Calculated properties

When MnTe (P63/mmc) is measured, the volume is 24.89 Å³/atom (diffraction). CHGNet 0.3.0 (machine-learned potential) predicts that MnTe (manganese telluride) (Cmcm, orthorhombic) (remark: doubtful) has an average volume per atom of 23 Å^3/atom. GGA-PBEsol predicts that Sr2GaMnO5F (Pmmm) (remark: not the ground state) has an average volume per atom of 11 Å^3/atom. PBE+D3(BJ) gives InGa2Sb3 (indium gallium antimonide) (Imm2, orthorhombic) (+2% (001) biaxial strain) an average volume per atom of 32 Å^3/atom. AM05 predicts that intermetallic Rh3Cu (Pmmm, orthorhombic) has an average volume per atom of 13 Å^3/atom. GGA-PBEsol predicts that ScTaO4 (scandium tantalum oxide) (Cmc2_1, orthorhombic) (at a pressure of 12 GPa) has an average volume per atom of 11 Å^3/atom. PET-OMAD-S+D3(BJ) (machine-learned potential) predicts that AlB5N5P (P3m1) (at 2 GPa) has an average volume per atom of 9 Å^3/atom. GGA-PBE predicts that K2O6SbTa (P4/mmm, tetragonal) has an average volume per atom of 13 Å^3/atom. GGA-PBEsol gives LiAg2As (Fm-3m) an average volume per atom of 16 Å^3/atom. GGA-PBE gives Ti3IrSi4 (titanium iridium silicide) (Pm, monoclinic) an average volume per atom of 15 Å^3/atom. GGA-PBE gives Ba2SrTi3O9 (barium strontium titanium oxide) (Pm, monoclinic) an average volume per atom of 13 Å^3/atom. MACE-MPA-0 (machine-learned potential) gives Ge2Pd6Si (P-6, hexagonal) an average volume per atom of 15 Å^3/atom. GGA-PBEsol predicts that GeSc2Se2Te2 (I-4m2) has an average volume per atom of 25 Å^3/atom. GFN1-xTB (tight binding) gives CSi7 (P-43m, cubic) (-1.5% (001) biaxial strain) an average volume per atom of 19 Å^3/atom. Experiment gives CdS (F-43m) a volume of 24.81 Å³/atom (diffraction). GGA-PBEsol gives B1 CdS an average volume per atom of 20 Å^3/atom. r2SCAN+D3(BJ) predicts that GaIn3SSe3 (P3m1, trigonal) has an average volume per atom of 28 Å^3/atom. In experiments on InTe (Fm-3m), the volume is 29.22 Å³/atom (diffraction). PBE+D3(BJ) gives InTe (P-6m2) an average volume per atom of 35 Å^3/atom.